Simulation summary

TiCu2Al in Fm-3m, Ru substituting for Ti, 1 in 8 / HSEsol / mean density of states in a window of roughly ±0.4 eV centred on E_F 0.347 states/eV per atom
TaVCSe2, ultrathin sheet / HSE06 / mean density of states in a window of roughly ±0.4 eV centred on E_F 0.202 states/eV per atom
ZrPd2Au in I4/mmm, Cu substituting for Pd, 1 in 16 / r²SCAN / mean density of states in a window of roughly ±0.4 eV centred on E_F 0.346 states/eV per atom
IrRuLaAsP in #20 / HISS / mean density of states in a window of roughly ±0.4 eV centred on E_F 0.300 states/eV per atom
W3Ti2Hf3C4 in #156, neutral point defect V_{W} (site 3 of 3), simulation box of 48 atoms / HSE06 / mean density of states in a window of roughly ±0.4 eV centred on E_F 0.504 states/eV per atom
Pd5CrP in #123 / PBEsol / mean density of states in a window of roughly ±0.4 eV centred on E_F 0.701 states/eV per atom / spin polarization near the Fermi level 72.30 % / maximum spin magnetic moment on a single atom 3.188 μ_B
HfTa2VC3 in R3m, neutral Hf-on-V antisite, 28-atom cell / HISS / mean density of states in a window of roughly ±0.4 eV centred on E_F 0.356 states/eV per atom
Hf3Ti7Ga3Sb3 in P-62m, As substituting for Sb, 1 in 6 / r²SCAN+SOC / mean density of states in a window of roughly ±0.4 eV centred on E_F 0.674 states/eV per atom
Ti3Hf2N4 in #164 / HSE12 / mean density of states in a window of roughly ±0.4 eV centred on E_F 0.289 states/eV per atom
Ga3Al3AgSr in #99 / r²SCAN / mean density of states in a window of roughly ±0.4 eV centred on E_F 0.250 states/eV per atom / energy of mixing ΔE_mix (reference states: SrAgAl6 and SrAgGa6, both in space group P4/mmm) -26.90 meV/atom
Ga5IrHf in #123, point defect Ge_{Ga} (12-fold site), dopant: Ge, 10% / rVV10 / mean density of states in a window of roughly ±0.4 eV centred on E_F 0.376 states/eV per atom
CuO in #131 / PBEsol / mean density of states in a window of roughly ±0.4 eV centred on E_F 0.569 states/eV per atom / Hill shear modulus 24.18 GPa / aggregate Young's modulus Y (VRH) 69.16 GPa / single-crystal elastic constant C11 221.1 GPa / single-crystal elastic constant C12 89.37 GPa / single-crystal elastic constant C13 143.8 GPa [experimental value: CuO (C2/c): shear modulus = 47 GPa (polycrystal, measured elastic data extrapolated to full density), Young's modulus = 125 GPa (polycrystal, measured elastic data extrapolated to full density)]